{"formula": "β-Na3SbS4(001) surface", "case": "17.8 Å thick film", "xc": "DFT (r2SCAN)", "EA [eV]": 3.97}
{"formula": "beta-InSe", "sg": "P63/mmc", "case": "sheet, 2 layers", "xc": "DFT (LDA)", "EA [eV]": 4.99, "experiment": "InSe (layered, R3m): electron affinity 4.45 eV (few layers)"}